Formula	Symmetry	Case	Functional	Remark	Result	observed
T′-neodymium cuprate	I4/mmm	-	r2SCAN, harmonic	without LO-TO splitting	top optical phonon 514 cm-1	highest zone-centre phonon = 510 cm⁻¹ (single crystal, 300 K, infrared reflectance)
Re4Si7	Cm	-	r2SCAN+rVV10	-	lattice constant a 23.103 Å; lattice constant b 3.135 Å; lattice constant c 8.277 Å; cell angle β 92.77 degrees	-
cubic Y2O3	Ia-3	on the r2SCAN structure	B3LYP	-	calculated least direct gap 6.11 eV	band gap = 5.6 eV (cubic)
rock-salt rubidium fluoride	-	-	BLYP	-	TO phonon at Γ 128 cm⁻¹	zone-centre TO phonon = 154 cm⁻¹ (table mostly at 300 K)
EuGa2Se4	Fddd	-	HSE06+D3	-	calculated least direct gap 2.05 eV	-
antifluorite Na2S	Fm-3m	-	HSE06	-	lattice constant a 6.540 Å	a = 6.539 Å (antifluorite)
BaLa2In2S7	Pbam	-	rVV10	-	volume 25.2 Å³/atom	-
double perovskite Ba2EuSbO6	-	-	LDA	-	net moment 0.60 μB/atom	-
half-Heusler HfPdSn	-	-	PBEsol	-	calculated least direct gap 1.28 eV	-
titanite (calcium titanium silicate)	C2/c	-	r2SCAN+D4	-	volume 11.4 Å³/atom	volume = 11.49 Å³/atom (diffraction)
FeSi2	Cmce	-	r2SCAN0	-	Debye temperature 750 K	Debye temperature = 630 K (0 K, calorimetric, heat capacity)
CeNi2Al3	P6/mmm	-	optB88-vdW	-	lattice constant a 5.293 Å; lattice constant c 4.029 Å	a = 5.28, c = 4.04 Å (CaCu5 type superstructure)
Mo2S3 (molybdenum sesquisulfide)	P21/m	-	PBE+D3	-	volume 15.9 Å³/atom	volume = 16.48 Å³/atom (diffraction)
spinel manganese thiochromite	Fd-3m	-	r2SCAN+D3	D3 may have made this false	net moment 0.86 μB/atom	saturation moment per atom = 0.171 μB (spinel, 1.5 K, extrapolated to zero field, magnetization)
dwornikite (NiSO4·H2O)	-	-	HSE06+D3	D3 may have made this false; near a switch in D3	elastic constant C33 102 GPa; elastic constant C44 37.7 GPa; elastic constant C66 28.6 GPa	-
B2 RhGa	Pm-3m	-	optB86b-vdW	-	lattice constant a 3.018 Å	a = 3.006 Å (B2)
RbTiO(AsO4)	Pna21	-	HSEsol	of the electrons alone, at long wavelengths	refractive index 1.82; birefringence 0.0887	refractive index = 1.8294 (at 633 nm, least principal value), size of the birefringence = 0.0782 (at 1064 nm)
Cr3Si-type Mo3Al	-	-	revPBE	-	energy of formation -0.23 eV/atom	-
rock-salt potassium chloride	Fm-3m	-	r2SCANh	-	bulk modulus 19 GPa	bulk modulus = 17.4 GPa (rocksalt, 293 K)
orthorhombic copper germanate	-	-	PBE0	-	volume 13.1 Å³/atom	volume = 11.98 Å³/atom (diffraction)
rock-salt samarium monotelluride	Fm-3m	4f electrons in the valence	HSE06	-	Debye temperature 189 K	Debye temperature = 151 K (NaCl type, 298 K, diffraction, X-ray Debye-Waller factors)
eta-Ti4Ni2O	-	-	LAK	-	spin moment of Ti 0.46 μB; spin moment of Ni 0.59 μB	-
RbAuCl4 (rubidium tetrachloroaurate)	C2/c	on the r2SCAN+rVV10 structure	r2SCAN0	-	calculated band gap 4.07 eV	optical gap = 2.37 eV (layered ABX4 type, monoclinic, powder absorption spectroscopy)
rock-salt vanadium nitride	-	-	vdW-DF3-opt2	-	energy of formation -1.20 eV/atom	formation enthalpy = -217.1 kJ/mol (combustion calorimetry)
orthorhombic silicon phosphide	-	-	RPBE	it relaxed far from the starting structure	volume 28.2 Å³/atom	volume = 20.64 Å³/atom (293 K, diffraction)
TiCl4 (titanium(IV) chloride)	P21/c	-	HSE06+D3	-	calculated least direct gap 4.75 eV	-
cubic double perovskite Ba2YbTaO6	-	-	PBEsol+U	of the electrons alone, at long wavelengths, on the crystal relaxed again in that	refractive index 2.18	-
bowieite (rhodium(III) sulfide)	-	-	r2SCAN+rVV10	-	volume 15.6 Å³/atom	volume = 15.54 Å³/atom (diffraction)
rhombohedral titanium trifluoride	-	-	MS2	-	calculated least direct gap 0.71 eV	-
antifluorite Mg2Sn	Fm-3m	on the r2SCAN structure	r2SCAN with independent particles and r2SCAN's gap	at long wavelengths	refractive index 3.95; birefringence 0.000	refractive index = 3.94
Ba3Ta2Se9	P21/c	-	revPBE	it relaxed far from the starting structure	calculated least direct gap 1.62 eV	band gap = 1.6 eV (monoclinic Ba3TM2Se9 type, powder, 298 K, UV-vis diffuse reflectance)
spinel iron orthogermanate	-	-	revPBE+D3	D3 may have made this false	volume 10.7 Å³/atom	volume = 10.63 Å³/atom (diffraction)